[PBEsol] PbGeSi2O8 (space group C2, No. 5): formation energy = -1.99 eV per atom
[r2SCAN] ordered MoSi0.5Ge1.5 (space group Pm, No. 6), 5 GPa: lattice constant a = 6.217 Å, lattice constant b = 3.396 Å, lattice constant c = 8.472 Å, density = 8.129 g/cm³, mean distance to the nearest neighbour = 2.544 Å, shortest distance from Ge to its first shell of neighbours = 2.474 Å
[PBE] Ta2Mo3Co3 (space group Amm2, No. 38), 7.5 GPa: volume = 14.1 Å³ per atom
[PBEsol] Ba2PbSnO6 (space group P4/mmm, No. 123), (001) plane strained biaxially by +1% (remark: doubtful): density of states within about 0.2 eV of the Fermi level = 0.054 states/eV per atom
[PBEsol] Ba2LaNbO6 (space group C2/m, No. 12), (001) plane strained biaxially by -3.6%: volume = 15.3 Å³ per atom [expt.: unstrained Ba2LaNbO6 (C2/m): volume 15.61 Å³/atom (300 K, diffraction)]
[LDA] Rb2PbGeO4 (space group C2, No. 5), fixed Cs2PbGeO4 cell (remark: doubtful): mean electron effective mass = 1.73 electron masses
[PBEsol] HfNbCN (space group P4/mmm, No. 123), +1.5% biaxial strain parallel to (001), zero out-of-plane strain (remark: without LO-TO splitting): highest zone-center phonon frequency = 601 cm⁻¹
[rev-vdW-DF2] WCrTe4 (space group P-6m2, No. 187): lattice constant a = 3.580 Å, lattice constant c = 13.80 Å, density = 8.088 g/cm³, mean distance to the nearest neighbour = 2.712 Å, shortest distance from W to its first shell of neighbours = 2.745 Å, longest distance from W to its first shell of neighbours = 2.745 Å
[r2SCAN] ordered Cd0.5Hg0.5S (space group P-4m2, No. 115) (remark: without LO-TO splitting): highest zone-center phonon frequency = 279 cm⁻¹
[PBEsol] ordered Sc0.25In0.25Al0.5N (space group P2/m, No. 10): lattice constant a = 5.247 Å, lattice constant b = 3.058 Å, lattice constant c = 5.324 Å, density = 5.553 g/cm³, mean distance to the nearest neighbour = 2.108 Å
[MACE-MPA-0 (machine-learned potential)] Li4Mg2PbSn (space group R-3m, No. 166), +3% uniaxial deformation along [0001]: volume = 19.8 Å³ per atom
[LDA] YS (space group Fm-3m), on the lattice of ScS: density of states within about 0.2 eV of the Fermi level = 0.350 states/eV per atom, mean Fermi velocity = 10.88 10⁵ m/s